Computed values

compound; space group; case; theory; volume per atom [Å³ per atom]; experiment
monoclinic V4NaO8; Cm, monoclinic; -; r2SCAN+U; 11.0; -
monoclinic Cd2CN2Cl2; C2/m, monoclinic; -; DFT (r2SCAN); 16.9; -
triclinic Fe2LiO3; P-1, triclinic; -; hybrid DFT (HSE06); 9.1; -
monoclinic CuBS2; P2_1/c, monoclinic; -; DFT (r2SCAN); 14.8; -
Sr2ScOsO6; P21/c; -; DFT (r2SCAN); 12.8; -
orthorhombic Mn2O3; Pbcn, orthorhombic; -; r2SCAN+rVV10; 9.8; Mn2O3 (Ia-3): volume 10.44 Å³/atom (diffraction)
trigonal Mo7V3Al2O18; P3, trigonal; -; r2SCAN+U; 10.9; -
monoclinic PCl4Br; Cm, monoclinic; -; r2SCAN+D4; 29.9; -
cubic MoYF6; Fm-3m, cubic; -; DFT (r2SCAN); 18.8; -
Hg3N2; R-3m; -; r2SCAN+D4; 22.0; -
KVWCl6; P312; -; r2SCAN+U+rVV10; 26.9; -
orthorhombic Ag3NaO2; Ibam, orthorhombic; -; DFT (r2SCAN); 15.8; volume 16.00 Å³/atom (diffraction)
tetragonal NaTe; P4_2/mnm, tetragonal; -; r2SCAN+rVV10; 39.8; -
monoclinic AuAgBr4; P2_1/c, monoclinic; -; rev-vdW-DF2; 27.7; -
L12 Pd3Pt; Pm-3m; -; DFT (PBE); 15.3; -
tetragonal In2Ag4Gd; I4/mmm, tetragonal; -; DFT (r2SCAN); 20.6; -
trigonal K2GeF6; P-3m1, trigonal; -; r2SCAN0; 13.8; volume 14.13 Å³/atom (diffraction)
tetragonal AuKTe2; P4/mbm, tetragonal; -; HSEsol; 33.0; -
orthorhombic AlPbB2O5F; Pmn2_1, orthorhombic; -; DFT (r2SCAN); 11.5; -
monoclinic Cr2NiO7; C2, monoclinic; -; r2SCAN+U; 13.2; -
orthorhombic BaCl2; Pnma; -; r2SCAN0; 29.5; volume 29.24 Å³/atom (diffraction)
trigonal CsYS2O8; P-3, trigonal; -; hybrid DFT (HSE06); 18.6; -
ErMnSi; Pnma; -; DFT (r2SCAN); 18.5; -
monoclinic K2PH2; Cm, monoclinic; -; DFT (r2SCAN); 24.9; -
hexagonal CdC6I2; P6_3mc, hexagonal; -; r2SCAN+rVV10; 18.4; -
AgI; P42/ncm; -; r2SCAN+D4; 34.3; AgI (P6mm): volume 34.45 Å³/atom (diffraction)
rhombohedral MnZnF6; R-3, rhombohedral; -; r2SCAN+U; 11.7; -
rhombohedral CoYCsO4; R-3, rhombohedral; -; r2SCAN+U; 19.8; -
cubic MnAc2PoO6; Fm-3m, cubic; -; PBE+U; 15.6; -
TlAgHgO2; C2/c; no spin; r2SCAN+rVV10; 18.7; -
tetragonal OsMo2B2; P4/mbm, tetragonal; -; DFT (PBE); 11.2; -
ThHfTi2O8; I-4; -; DFT (r2SCAN); 11.8; -